Simulation summary

According to PBEsol, a neutral Hf antisite on the Sr site in Hf1 O6 Sn1 Sr2 (space group I4/m, no. 87) (30-site supercell) has a calculated largest energy gap near the Fermi level of 2.944 eV and a calculated energy separation between the highest filled and lowest empty states of 0.000 eV. At the LAK level, a Hf-on-Ta substitution in ferroelectric lithium tantalate (space group R3c, no. 161) (dopant: Hf, 25%) shows a calculated largest energy gap near the Fermi level of 4.360 eV and a calculated energy separation between the highest filled and lowest empty states of 0.000 eV. Experiment gives undoped LiTaO3 (R3c) a band gap of 4.7 eV. According to WC, a neutral Mg antisite on the Cd site in ordered Mg0.5Cd0.5F2 (space group P4/mmm, no. 123) (24-site supercell) has a calculated largest energy gap near the Fermi level of 3.987 eV and a calculated energy separation between the highest filled and lowest empty states of 3.987 eV. According to B3LYP, a Zn-on-Al substitution in CuAu-ordered Al0.5Ga0.5N (substituted fraction x = 1/8) has a calculated largest energy gap near the Fermi level of 3.482 eV, a calculated energy separation between the highest filled and lowest empty states of 0.000 eV, a M_tot per cell of 1 Bohr magnetons and a max. atomic spin moment m_s of 0.121 Bohr magnetons. At the PW91 level, Al2 In5 P7 (space group Cm, no. 8) shows a calculated largest energy gap near the Fermi level of 1.290 eV and a calculated energy separation between the highest filled and lowest empty states of 1.290 eV. At the r²SCAN level, a N-on-O substitution (3-fold site) in gamma-HMnO2 (substituted fraction x = 1/16) shows a calculated largest energy gap near the Fermi level of 0.633 eV and a calculated energy separation between the highest filled and lowest empty states of 0.633 eV. According to PBE+D3(BJ), a P-on-Se substitution (site 1 of 4) in Mo1 S2 Se2 W1 (space group P3m1, no. 156) (substituted fraction x = 1/16) (remark: doubtful) has a calculated largest energy gap near the Fermi level of 0.507 eV. In the lab, Mo1 S2 Se2 W1 (alloy, P63/mmc) shows an optical gap of 1.74 eV (nanostructure, UV-Vis absorbance). At the HSEsol level, PZT 50/50 (space group Pmm2, no. 25) shows a calculated largest energy gap near the Fermi level of 3.667 eV and a calculated energy separation between the highest filled and lowest empty states of 3.667 eV. According to HSE06, a Ga-on-Si substitution in low quartz (silicon dioxide) (dopant: Ga, 16.7%) has a calculated largest energy gap near the Fermi level of 6.041 eV, a calculated energy separation between the highest filled and lowest empty states of 0.265 eV, a M_tot per cell of 1 Bohr magnetons and a max. atomic spin moment m_s of 0.243 Bohr magnetons. Measurements on undoped SiO2 (hexagonal, P3121) find a band gap of 8.9 eV (direct). At the HSE06@PBE level, Li1 N3 Si2 (space group Cmc21, no. 36) shows a calculated largest energy gap near the Fermi level of 6.505 eV and a calculated energy separation between the highest filled and lowest empty states of 6.505 eV. As measured, Li1 N3 Si2 (Cmc21) has a band gap of 6.4 eV (powder). At the HSE06 level, a neutral O vacancy defect (site 3 of 8) in Ge1 Na4 O6 Si1 (space group Cm, no. 8) (24-site supercell) shows a calculated largest energy gap near the Fermi level of 4.942 eV and a calculated energy separation between the highest filled and lowest empty states of 4.942 eV. At the HSE06@PBE level, Mg2 N4 Si1 Sn1 (space group I-4, no. 82) shows a calculated largest energy gap near the Fermi level of 3.230 eV and a calculated energy separation between the highest filled and lowest empty states of 3.230 eV. At the PBE0@PBE level, a S-on-Te substitution (site 2 of 3) in Mo1 Se1 Te3 W1 (space group P-3m1, no. 164) (substituted fraction x = 1/18) (remark: doubtful: the step to a band edge, which was taken from another method's bands, may not hold here) shows a calculated largest energy gap near the Fermi level of 1.414 eV and a calculated energy separation between the highest filled and lowest empty states of 1.414 eV. According to HSE06, defect chalcopyrite zinc indium selenide (at a (001) biaxial strain of -1%) has a calculated largest energy gap near the Fermi level of 1.822 eV and a calculated energy separation between the highest filled and lowest empty states of 1.822 eV. In the lab, unstrained ZnIn2Se4 (defect chalcopyrite, I-4) shows a band gap of 1.82 eV (298 K). At the PBE level, HfSiO4 (space group F-43m) shows a calculated largest energy gap near the Fermi level of 4.779 eV and a calculated energy separation between the highest filled and lowest empty states of 4.779 eV. Measurements on HfSiO4 (amorphous) find a band gap of 6.0 eV. According to PBE0, a N-on-O substitution (site 5 of 6) in ordered Sn0.5Si0.5O2 (space group P2, no. 3) (dopant: N, 4.17%) (remark: doubtful) has a calculated largest energy gap near the Fermi level of 3.513 eV. According to PBE, Cd substituting for Al in MgScAlO4 (space group R3m) (1 in 4) has a calculated largest energy gap near the Fermi level of 3.365 eV and a calculated energy separation between the highest filled and lowest empty states of 0.000 eV. According to PBE0@PBE, Cd1 Hg1 Te6 Zn4 (space group P3m1, no. 156) has a calculated largest energy gap near the Fermi level of 1.657 eV and a calculated energy separation between the highest filled and lowest empty states of 1.657 eV. According to HSE06@PBE, a neutral S vacancy defect in ordered InSe0.5S0.5 (space group R3m, no. 160) (28-site supercell) has a calculated largest energy gap near the Fermi level of 1.171 eV and a calculated energy separation between the highest filled and lowest empty states of 1.171 eV. At the PBE0@PBE level, a Se-on-S substitution (site 1 of 3) in ordered Bi2S1.5Te1.5 (space group Cm, no. 8) (substituted fraction x = 1/9) shows a calculated largest energy gap near the Fermi level of 1.045 eV and a calculated energy separation between the highest filled and lowest empty states of 1.045 eV. Experimentally, undoped Bi2S1.5Te1.5 (alloy, R-3m) has a band gap of 0.2 eV (ARPES at 10-80 K). At the optB88-vdW level, a C-on-N substitution in germanium(IV) nitride (space group I-43d, no. 220) (substituted fraction x = 1/16) shows a calculated largest energy gap near the Fermi level of 0.804 eV and a calculated energy separation between the highest filled and lowest empty states of 0.804 eV. At the HSE06 level, a neutral Zn vacancy defect in ordered Mg0.75Zn0.25O (space group Pm-3m, no. 221) (32-site supercell) (remark: doubtful: the moment doesn't fit the electron count, so bands are partly filled on this k-mesh) shows a calculated largest energy gap near the Fermi level of 4.471 eV, a calculated energy separation between the highest filled and lowest empty states of 0.000 eV, a M_tot per cell of 0.750 Bohr magnetons and a max. atomic spin moment m_s of 0.053 Bohr magnetons. According to PBE+D3(BJ), a N-on-O substitution in delafossite copper indium oxide (space group R-3m, no. 166) (substituted fraction x = 1/14) has a calculated largest energy gap near the Fermi level of 0.624 eV and a calculated energy separation between the highest filled and lowest empty states of 0.000 eV. At the PBE+D3(BJ) level, Al1 As3 Ga2 (space group P3m1, no. 156) shows a calculated largest energy gap near the Fermi level of 0.725 eV and a calculated energy separation between the highest filled and lowest empty states of 0.725 eV. At the HSE06@PBE level, Ge1 O8 Si2 Sn1 (space group Cmm2, no. 35) shows a calculated largest energy gap near the Fermi level of 3.984 eV and a calculated energy separation between the highest filled and lowest empty states of 3.984 eV. According to PBEsol0, Ge2 N8 Si1 Sn3 (space group Pm, no. 6) has a calculated largest energy gap near the Fermi level of 3.090 eV and a calculated energy separation between the highest filled and lowest empty states of 3.090 eV. At the WC level, F substituting for O (next to 2 Ge) in GeSiN2O (space group Cm) (1 in 6) shows a calculated largest energy gap near the Fermi level of 2.363 eV and a calculated energy separation between the highest filled and lowest empty states of 0.000 eV. At the HSE06 level, Ag1 Li1 O1 (space group P-42m, no. 111) shows a calculated largest energy gap near the Fermi level of 1.988 eV and a calculated energy separation between the highest filled and lowest empty states of 1.988 eV. At the revPBE+D3(BJ) level, a Sn-on-Ga substitution (site 2 of 2) in Al1 As3 Ga1 In1 (space group Cm, no. 8) (substituted fraction x = 1/6) shows a calculated largest energy gap near the Fermi level of 0.596 eV and a calculated energy separation between the highest filled and lowest empty states of 0.000 eV. According to r²SCAN, a P-on-S substitution in ordered CdTe0.25S0.75 (space group P-43m, no. 215) (substituted fraction x = 1/12) has a calculated largest energy gap near the Fermi level of 0.932 eV and a calculated energy separation between the highest filled and lowest empty states of 0.000 eV. At the HSE06@PBE level, a neutral Ga-on-In antisite (site 1 of 2) in In2AlGaO6 (space group Cm) (30-atom cell) shows a calculated largest energy gap near the Fermi level of 3.687 eV and a calculated energy separation between the highest filled and lowest empty states of 3.687 eV. According to HSE06@PBE, La1 Nb2 O8 Y1 (space group C2, no. 5) has a calculated largest energy gap near the Fermi level of 5.718 eV and a calculated energy separation between the highest filled and lowest empty states of 5.718 eV.